Benchmark for C7H11ClCuN2O (P-1)

Volume: calculated: r2SCAN+D3(BJ) 9.284 Å³/atom; HSE06+D3(BJ) 9.465 Å³/atom; r2SCAN+rVV10 9.24 Å³/atom; PET-OMat-S+D3(BJ) (machine-learned potential) 9.42 Å³/atom; rVV10 9.331 Å³/atom | expt.: 9.98 Å³/atom (293 K, diffraction)